| crystal | space group | case | observed | method | remark | result |
|---|---|---|---|---|---|---|
| Ru2CoIrSi8 | #160 | - | - | DFT (PBEsol) | - | average volume per atom 14.3 A^3/atom |
| CdZn5O6 | #8 | +1% [100] uniaxial strain | - | DFT (PBE) | - | electron effective mass m* 0.09 m₀ |
| CrZrN2 | #123 | - | - | PET-OMat-S (machine-learned potential) | without LO-TO splitting | highest-frequency Γ mode without LO–TO splitting 528 cm-1 |
| Sb | #229 | - | - | MS2 | doubtful | mean density of states in a window of roughly ±0.4 eV centred on E_F 0.594 states/eV per atom |
| NaLi2F3 | #10 | under biaxial strain of +0.5% in the (010) plane | - | PET-MAD-S 1.6 (machine-learned potential) | - | average volume per atom 9.7 A^3/atom |
| Ge2SeTe | - | sheet | - | LDA+SOC | - | theoretical bandgap 0.62 eV |
| Na3NbS4 | #217 | - | - | DFT (PBEsol) | - | average volume per atom 22.1 A^3/atom |
| HfP | #194 | lattice parameters set to TiP values | - | DFT (PBEsol) | doubtful: the average over energy may be far from the value at the Fermi level itself, and can even change the other way | mean density of states in a window of roughly ±0.2 eV centred on E_F 0.197 states/eV per atom |
| MgCu2-type ZrFe2 | - | - | ordered moment 2.11 μB (single crystal, for Fe, 4.2 K, polarized and unpolarized neutron diffraction) | DFT (PBE) | - | mean density of states in a window of roughly ±0.2 eV centred on E_F 0.821 states/eV per atom; spin polarisation in the vicinity of the Fermi level -18.13 %; max. atomic spin moment m_s 1.768 μ_B |
| ZrTiO4 | #47 | - | ZrTiO4 (alloy, Pbcn): band gap 3.65 eV (diffuse reflectance at room temperature) | HSE06 hybrid DFT | - | theoretical bandgap 3.39 eV |
| Li6ZnCl8 | #225 | - | - | SevenNet-0 (machine-learned potential) | - | average volume per atom 18.2 A^3/atom |
| Ba2MnCu2O5 | #65 | - | - | r2SCAN meta-GGA | - | magnetization M 0.48 μB/atom |
| CoCuIn2 | #187 | at a pressure of 6 GPa | - | PW91 | - | mean density of states in a window of roughly ±0.2 eV centred on E_F 0.670 states/eV per atom |
| LaLi2In | Fm-3m | - | - | DFT (PBEsol) | - | a 7.029 Å; density ρ 5.118 g/cm^3; average nearest-neighbour interatomic distance 3.044 Å; min. In–1NN distance 3.044 Å; longest In bond length in the first coordination shell 3.044 Å |
| In2Ga2AlAs5 | R3m | - | - | PET-OMat-S (machine-learned potential) | - | ΔH_f -0.30 eV per atom |
| GaAlNP | #156 | - | - | r2SCAN meta-GGA | - | lowest q = 0 optical phonon frequency ν_opt (minus sign if imaginary) 118.1 cm-1 |
| Pb3SnO | #221 | - | - | DFT (PBEsol) | doubtful | mean density of states in a window of roughly ±0.2 eV centred on E_F 0.211 states/eV per atom |
| PbFCl-type ZrOS | - | +1.5% biaxial (001) strain at constant perpendicular cell length | - | DFT (PBE) | - | directionally averaged hole effective mass (harmonic mean) 0.483 m₀; strain energy 7.112 meV/atom; average in-plane normal stress (+ tensile, − compressive) 5.548 GPa |
| AlSiGeNbO8 | I-4m2 | - | - | MACE-MPA-0 (machine-learned potential) | - | single-crystal elastic constant C11 300.0 GPa; single-crystal elastic constant C12 155.3 GPa; single-crystal elastic constant C13 147.9 GPa; single-crystal elastic constant C33 404.5 GPa; single-crystal elastic constant C44 -36.10 GPa |
| VMoCSi | #156 | - | - | DFT-LDA | - | ΔH_f -0.24 eV per atom |
| V3Mn3Sn2 | #187 | under biaxial strain of +0.8% in the (0001) plane | - | SCAN | doubtful | mean density of states in a window of roughly ±0.2 eV centred on E_F 0.838 states/eV per atom; spin polarisation in the vicinity of the Fermi level 2.11 %; max. atomic spin moment m_s 1.870 μ_B |
| SnGeO4 | Cmmm | +1.5% uniaxial strain along [010] | - | PET-MAD-S 1.6 (machine-learned potential) | - | strain energy 3.097 meV/atom; uniaxial stress σ (positive in tension) 6.094 GPa |
| CuAlCl2Br2 | #8 | uniaxial [010] strain of +2%, laterally clamped | - | PET-OMat-S+D3(BJ) (machine-learned potential) | - | strain energy 1.971 meV/atom; uniaxial stress σ (positive in tension) 1.327 GPa |
| SnSi11 | #8 | -2.25% [001] uniaxial strain | - | DFT (PBE) | - | average volume per atom 21.2 A^3/atom |
| GaAlN2 | #8 | 50% unlike-species pairs, Cm ordering | - | PET-OMAD-S+D3(BJ) (machine-learned potential) | - | ΔH_f -1.12 eV per atom |
| Si3C2Ge | #8 | - | - | vdW-DF-cx | - | mean density of states in a window of roughly ±0.4 eV centred on E_F 0.136 states/eV per atom |
| α-cristobalite SiO2 | #92 | - | volume 14.36 Å³/atom (301 K, diffraction) | DFT (PBEsol) | - | average volume per atom 14.7 A^3/atom |
| YbSnWO6 | P4mm | at 3 GPa | - | DFT (PBEsol) | - | mean density of states in a window of roughly ±0.2 eV centred on E_F 0.697 states/eV per atom |
| TiSnS4 | #74 | at a pressure of 1 GPa | - | SevenNet-l3i5 (machine-learned potential) | - | average volume per atom 22.0 A^3/atom |
| V6AuSi | Pm-3 | - | - | PW91 | - | mean density of states in a window of roughly ±0.2 eV centred on E_F 1.822 states/eV per atom; max. atomic spin moment m_s 0.000 μ_B |
| GdPt2Si2 | #129 | - | - | PBE+U | - | max. atomic spin moment m_s 6.920 μ_B |
| C14 Laves phase NbFe2 | #194 | under biaxial strain of +1% in the (0001) plane | - | PET-OMat-S (machine-learned potential) | - | strain energy 1.717 meV/atom; average in-plane normal stress (+ tensile, − compressive) 1.976 GPa |